DFT results

β-sodium disulfide in P6$_3$/mmc by DFT-PBEsol => volume 22 Å³ per atom; vs measured: NaS (R-3m): volume 26.23 Å³/atom (diffraction)
LuLaFe4 in F-43m by DFT-PBEsol => volume 15 Å³ per atom
NbN in Fm-3m by optB88-vdW => formation energy -1.2 eV per atom; vs measured: NbN (phase not stated): formation enthalpy -56.2 kcal/mol (298 K)
Al7As4Sb3 in R3m by DFT-PBE => lattice constant a 4.206 Å, lattice constant c 72.22 Å, density 3.845 g/cm³, mean distance to the nearest neighbour 2.536 Å, shortest distance from Al to its first shell of neighbours 2.486 Å, longest distance from Al to its first shell of neighbours 2.688 Å